DFT results

Measurements on Ca2ZnN2 (I4/mmm) find an optical gap of 1.6 eV (roughly, an indirect gap, at 300 K, by diffuse reflectance, on a polycrystal). Ca2ZnN2 (#12) was studied in r2SCAN + spin-orbit coupling, where its bandgap (r2SCAN, SOC included) equals 0.80 eV.
Within r2SCAN + spin-orbit coupling, Ba14Sn3As12 (#146) is found to have a bandgap (r2SCAN, SOC included) of 1.18 eV.
FrNaCdS2 (#119) was studied in r2SCAN + spin-orbit coupling, where its bandgap (r2SCAN, SOC included) equals 2.07 eV.
Sc(H2PO4)3 (R3c) was studied in r2SCAN + spin-orbit coupling, where its bandgap (r2SCAN, SOC included) equals 6.15 eV.
CsAlO2 (#227) was studied in r2SCAN + spin-orbit coupling, where its bandgap (r2SCAN, SOC included) equals 5.37 eV.
Within r2SCAN + spin-orbit coupling, Ca6P2NBr3 (#12) is found to have a bandgap (r2SCAN, SOC included) of 2.06 eV.
C17H13F4NOS (#2) was studied in r2SCAN + spin-orbit coupling, where its bandgap (r2SCAN, SOC included) equals 3.06 eV.
PbMgS2 (#166) was studied in r2SCAN + spin-orbit coupling, where its bandgap (r2SCAN, SOC included) equals 0.92 eV.
K2Cu2ZrTe4 (#21) was studied in r2SCAN + spin-orbit coupling, where its bandgap (r2SCAN, SOC included) equals 1.35 eV.
Within r2SCAN + spin-orbit coupling, Sr6Bi2PN (P21/c) is found to have a bandgap (r2SCAN, SOC included) of 0.78 eV.
Mg6HfS8 (Fm-3m) was studied in r2SCAN + spin-orbit coupling, where its bandgap (r2SCAN, SOC included) equals 2.71 eV.
Within r2SCAN + spin-orbit coupling, BaSc2(SeO3)4 (P-1) is found to have a bandgap (r2SCAN, SOC included) of 4.52 eV.